{"formula": "FeSi-type OsSi", "sg": "P213", "case": "(110) surface", "xc": "DFT-r2SCAN", "vacuum work function [eV]": 5.3}
{"formula": "yttrium indium oxide", "sg": "Ibca", "xc": "DFT-r2SCAN", "cell volume per atom [Å³ per atom]": 14, "experimental value": "YInO3 (P63cm): volume 13.86 Å³/atom (diffraction)"}
{"formula": "TaMn3Ni12", "sg": "Im-3m", "case": "(111) surface", "xc": "DFT-r2SCAN", "vacuum work function [eV]": 4.8}
{"formula": "Zr2B", "sg": "R-3m", "xc": "DFT-r2SCAN", "calculated E_gap [eV]": 0.0}
{"formula": "InGeO3", "sg": "P-31m", "xc": "r2SCAN+rVV10", "formation energy [eV atom⁻¹]": -1.7}
{"formula": "Nb5S4", "sg": "I4/m", "xc": "DFT-r2SCAN", "formation energy [eV atom⁻¹]": -1.0}
{"formula": "RuSi2", "sg": "Cmce", "xc": "an optimally tuned hybrid with spin-orbit coupling", "calculated E_gap [eV]": 0.8}
{"formula": "In2SbSe", "sg": "P4/mmm", "xc": "r2SCAN+rVV10", "a-axis plasma energy ħω_p [eV]": 5.88, "plasma frequency for light polarized along b [eV]": 5.88, "plasma frequency for light polarized along c [eV]": 5.78, "largest plasma energy ħω_p along any direction [eV]": 5.88}
{"formula": "Zr5Sb3S", "sg": "P6_3/mcm", "xc": "DFT-PBEsol", "density [g/cm³]": 7.75, "energy relative to competing phases [meV/atom]": -24, "DOS at E_F [per eV per atom]": 0.51}
{"formula": "ScZr3", "sg": "Pm-3m", "xc": "r2SCAN+rVV10, with independent particles", "extinction coefficient k of the film at 248 nm": 2.67, "n (film, λ = 248 nm)": 1.19}
{"formula": "Bi2GeO5", "sg": "Cmc2_1", "xc": "DFT-r2SCAN", "formation energy [eV atom⁻¹]": -1.5}
{"formula": "TaMo4", "sg": "I4/mmm", "xc": "Eliashberg theory (on r2SCAN's linear response, with PBEsol's spin-orbit correction)", "Sommerfeld coefficient γ (r2SCAN, SOC-corrected where applicable) [mJ/(mol K²)]": 5.34, "superconducting transition temperature from anisotropic Eliashberg theory in r2SCAN, including any correction for spin-orbit coupling [K]": 0.0, "total EPC strength": 0.21, "superconducting T_c within the isotropic approximation to Eliashberg theory [K]": 0.0, "product λ⟨ω²⟩ of EPC constant and mean square phonon frequency in r2SCAN, with any SOC correction [meV²]": 126, "Allen-Dynes logarithmic average frequency ω_ln (r2SCAN, any SOC correction included) [meV]": 22.2}
{"formula": "langasite-type La3Ga5ZrO14", "xc": "DFT-r2SCAN", "aa component of the lattice thermal conductivity tensor at 300 K (BTE with r2SCAN force constants) [W/(m K)]": 1.19, "lattice thermal conductivity along the b axis at 300 K (BTE, r2SCAN) [W/(m K)]": 1.19, "c-axis lattice thermal conductivity at 300 K from the Boltzmann transport equation with r2SCAN [W/(m K)]": 1.73, "mean free path above which phonons carry half of the heat at 300 K (Boltzmann transport, r²SCAN) [nm]": 4.0, "mean κ_lat at 300 K with no phonon–isotope scattering (r2SCAN phonon BTE) [W/(m K)]": 1.38, "τ_4ph⁻¹/τ_tot⁻¹ for heat-carrying modes (r2SCAN-BTE, T = 300 K) [%]": 21.0}
{"formula": "Cu2InS3", "sg": "Fdd2", "case": "(100) surface", "xc": "r2SCAN+rVV10", "vacuum work function [eV]": 5.6}
{"formula": "CdSnAsP", "sg": "I212121", "xc": "Boltzmann equation in r2SCAN", "Wigner coherence term as a fraction of the total lattice thermal conductivity at 300 K (r2SCAN, Boltzmann transport) [%]": 0.51, "ratio of largest to smallest principal lattice thermal conductivity at 300 K from the phonon Boltzmann equation at the r²SCAN level": 1.05, "minimum over directions of the lattice thermal conductivity κ_l at 300 K from r2SCAN Boltzmann transport [W/(m K)]": 11.10, "average phonon broadening relative to mode frequency at 300 K from the BTE with the r2SCAN functional [%]": 1.05, "average lattice thermal conductivity at 300 K (r2SCAN) [W/(m K)]": 11.31}
{"formula": "CaMoN3", "sg": "C2/m", "xc": "DD-r2SCANH with spin-orbit coupling", "calculated E_gap [eV]": 1.8}
{"formula": "LaIr2Al2", "sg": "P4/nmm", "case": "(201) surface", "xc": "DFT-r2SCAN", "surface energy γ [J/m2]": 1.6}
{"formula": "MgRu2Sb(210) surface", "sg": "Fm-3m", "xc": "DFT-r2SCAN", "vacuum work function [eV]": 4.0}
{"formula": "Hf6NiSn2", "sg": "P-62m", "xc": "DFT-r2SCAN", "shear elastic modulus [GPa]": 69, "elastic modulus (E) [GPa]": 175}
{"formula": "TaCuSi", "sg": "Pnma", "xc": "DFT-r2SCAN", "shear elastic modulus [GPa]": 108, "elastic modulus (E) [GPa]": 276}
{"formula": "CdI2-type magnesium bromide", "sg": "P-3m1", "xc": "HSE06+D3", "total magnetic moment per atom [Bohr magnetons per atom]": 0.0}
{"formula": "Cd4GeSe6", "sg": "Cc", "xc": "phonons at Γ and the response to a field (r2SCAN+rVV10)", "zero-frequency dielectric constant ε(0) given to AMSET": 12.1, "effective POP energy [meV]": 18}
{"formula": "TiSn4O10", "sg": "P42/mnm", "xc": "DFT-HSE06", "cell volume per atom [Å³ per atom]": 12}
{"formula": "Mg2GeSiN4", "sg": "Pmn2_1", "xc": "Boltzmann equation in r2SCAN", "Wigner coherence term as a fraction of the total lattice thermal conductivity at 300 K (r2SCAN, Boltzmann transport) [%]": 0.37, "ratio of largest to smallest principal lattice thermal conductivity at 300 K from the phonon Boltzmann equation at the r²SCAN level": 1.67, "minimum over directions of the lattice thermal conductivity κ_l at 300 K from r2SCAN Boltzmann transport [W/(m K)]": 44.98, "mean phonon Γ/ω (r2SCAN, 300 K) [%]": 0.4, "average lattice thermal conductivity at 300 K (r2SCAN) [W/(m K)]": 63.49}